DFT results

formula  symmetry  system  lab value  functional  mean atomic volume [Å3/atom]
zinc-blende InP  F-43m  +0.75% uniaxial strain along [001]  unstrained InP (F-43m): volume = 25.03 Å³/atom (diffraction)  GFN1-xTB (tight binding)  26.7
L12 scandium trialuminide  Pm-3m  P = 5 GPa  -  PET-MAD-S 1.6 (machine-learned potential)  16.3
TaMoN  R3m  -  TaMoN (P4/nmm): volume = 12.34 Å³/atom (diffraction)  PET-OMat-S (machine-learned potential)  12.8
Na$_{2}$Li  I4/mcm  -  -  optB88-vdW  31.4
B2 cobalt aluminide  -  +1% uniaxial strain parallel to [001]  -  EAM (force field)  11.0
AlBN$_{2}$  P-4m2  biaxial ε$_{∥}$ = -1%, (110) plane  -  optB88-vdW  8.1
B3 beryllium telluride  -  P = 4 GPa  -  LAK  22.0
wurtzite ZnO  P63mc  -2.4% biaxial strain in the (0001) plane  unstrained ZnO (P63mc): volume = 11.90 Å³/atom (293 K, diffraction)  rigid-ion Morse (force field)  11.4